First-principles data

hexagonal Li2NbVS4 in P-6m2
functional: PBEsol+DMFT
largest long-lived d-shell local moment in the paramagnetic state: 0.163 μ_B
maximum equal-time d-shell moment: 1.836 μ_B

hexagonal Pt6In2SnSb in P-6m2
functional: HSE
remark: doubtful: it includes the strain energy of another functional's geometry
E_f: -0.48 eV/atom

tetragonal CuCd2GaS4 in I-42m
functional: HSE
E_f: -0.71 eV/atom

orthorhombic In4N2PAs in Pmm2, under 1.5 GPa pressure
functional: rMS-RPBEl
V/N: 20.9 Å³/atom

tetragonal Ta3Cu5 in P4/mmm
functional: GGA-PBEsol
E_f: 0.11 eV/atom

hexagonal NbAuIn in P6_3/mmc, using the NbAuAl cell parameters
functional: r²SCAN
elastic stiffness c33: 350.9 GPa
elastic stiffness c44: 89.69 GPa
Poisson's ratio (Voigt–Reuss–Hill average): 0.342
polycrystalline longitudinal elastic wave velocity vl: 5.310 km/s
transverse wave speed cT in a polycrystalline solid: 2.599 km/s
elastic Debye temperature θD: 340.0 K

trigonal MgV2O6 in P-31m
functional: HSE
V/N: 10.1 Å³/atom
observed: MgV2O6 (C2/m): volume 11.28 Å³/atom (diffraction)

WNi8 in I4/mmm
functional: r²SCAN
E_f: -0.01 eV/atom

monoclinic Y2In4O9 in Cm, (001) plane strained biaxially by +2%
functional: r²SCAN
longest Y–X distance (X = first-shell neighbor): 2.515 Å
strain along the (001) plane normal: -1.553 %

tetragonal ScPt6Zn in P4/mmm
functional: GGA-PBEsol
lowest Γ-point phonon frequency excluding acoustic modes (imaginary reported as negative): 83.32 1/cm

trigonal VMoS3Se in P3m1
functional: PBEsol+DMFT
calculated band-gap energy: 0.00 eV

triclinic C9H8BrNO in P-1, under 4 GPa pressure
functional: rVV10
remark: without LO-TO splitting
top zone-centre optical mode: 3166 1/cm